DFT results

At the DFT-r2SCAN level, Ba2Sb [Fm-3m, No. 225] shows a volume of 46.8 Å³ per atom.
At the DFT-PBEsol level, AlIrLiZr [F-43m, No. 216] shows a volume of 15.4 Å³ per atom.
At the GFN1-xTB (tight binding) level, MgO4Ti2 [Fd-3m, No. 227] (uniaxially strained by +2% along [001]) shows a volume of 9.3 Å³ per atom.
At the DFT-PBEsol level, BaMn2Bi2O [P4/mmm] shows a volume of 22.7 Å³ per atom.
At the PBEsol+U level, AlCGd3 [Pm-3m, No. 221] shows a volume of 23.5 Å³ per atom.
According to DFT-HSE06, HgBr3 [C2] (remark: doubtful: it relaxed to a cell whose proportions differ from the given one's by over 8%) has a volume of 42.5 Å³ per atom.
According to MS2, full-Heusler AlFe2Ta ((110) in-plane biaxial strain of +2.4%) has a volume of 13.1 Å³ per atom.
At the SOGGA level, α-BLi3N2 shows a volume of 9.1 Å³ per atom. When BLi3N2 (P42/mnm) is measured, the volume is 9.45 Å³/atom (diffraction).
At the DFT-HSE06 level, Sr4S3Se [P4/mmm] (at 0.5 GPa) shows a volume of 28.1 Å³ per atom.
According to GFN1-xTB (tight binding), TiSi4C5 [R3m] has a volume of 11.3 Å³ per atom.
According to DFT-PBEsol, CrO4Sn [P2_13, No. 198] has a volume of 14.2 Å³ per atom.
According to rMS-RPBEl, InGa3BBi5 [R3m] has a volume of 31.6 Å³ per atom.
At the AM05 level, AgRhTe4 [P2/m, No. 10] shows a volume of 25.5 Å³ per atom.
At the DFT-HSE06 level, Sn4S2SeTe [Cm] shows a volume of 28.0 Å³ per atom.
According to rigid-ion Morse (force field), Ba3O9Sc4 [R-3, No. 148] ((11-20) in-plane biaxial strain of +3%) has a volume of 15.2 Å³ per atom.
According to optB88-vdW, Ge3O4 [P2_1/c, No. 14] has a volume of 13.8 Å³ per atom.
At the PET-OMAD-S (machine-learned potential) level, rock-salt InSe (uniaxially strained by +3% along [001]) shows a volume of 24.8 Å³ per atom.
According to DFT-PBEsol, Al8CaLa3 [P3m1, No. 156] has a volume of 21.7 Å³ per atom.
At the SCAN level, AgAl2AuO4 [P-6m2, No. 187] (5 GPa) shows a volume of 10.7 Å³ per atom.
At the rVV10 level, ZrPtS3Te [P3m1] shows a volume of 23.4 Å³ per atom.
At the rVV10 level, ClSY [Pmmn, No. 59] shows a volume of 26.7 Å³ per atom.
According to PET-OMAD-S (machine-learned potential), AlBi2Ga2Sb5 [R3m, No. 160] has a volume of 33.5 Å³ per atom.
According to DFT-PBEsol, CdPb2Sn2Te5 [P3m1, No. 156] has a volume of 33.1 Å³ per atom.
According to PET-OMat-S (machine-learned potential), CuHg2BS4 [I-4] (+0.75% uniaxial strain along [100]) has a volume of 19.7 Å³ per atom.
According to DFT-PBEsol, LaNaO2 [R-3m, No. 166] has a volume of 19.7 Å³ per atom.
According to PBEsol+D3(BJ), ordered Ga0.5Al0.5P [P-4m2, No. 115] (uniaxially strained by +1.5% along [100]) has a volume of 20.2 Å³ per atom.
According to DFT-r2SCAN, Nb2S3V [R32, No. 155] has a volume of 14.9 Å³ per atom.
At the r²SCAN+rVV10 level, HfPbSe3Te [P3m1] (+0.8% biaxial strain in the (0001) plane) shows a volume of 28.2 Å³ per atom.
At the vdW-DF3-opt1 level, RbCd2BO3Cl2 [R32] shows a volume of 24.5 Å³ per atom.
At the vdW-DF3-opt2 level, CuGePTe [R3m, No. 160] shows a volume of 23.4 Å³ per atom.
According to PET-MAD-S 1.6 (machine-learned potential), Na2Al2Po3Te [Fmm2] has a volume of 31.4 Å³ per atom.
At the PBEsol+D3 level, NaLiTeO4 [I-4] (remark: doubtful: it relaxed to a cell whose proportions differ from the given one's by over 8%) shows a volume of 15.8 Å³ per atom.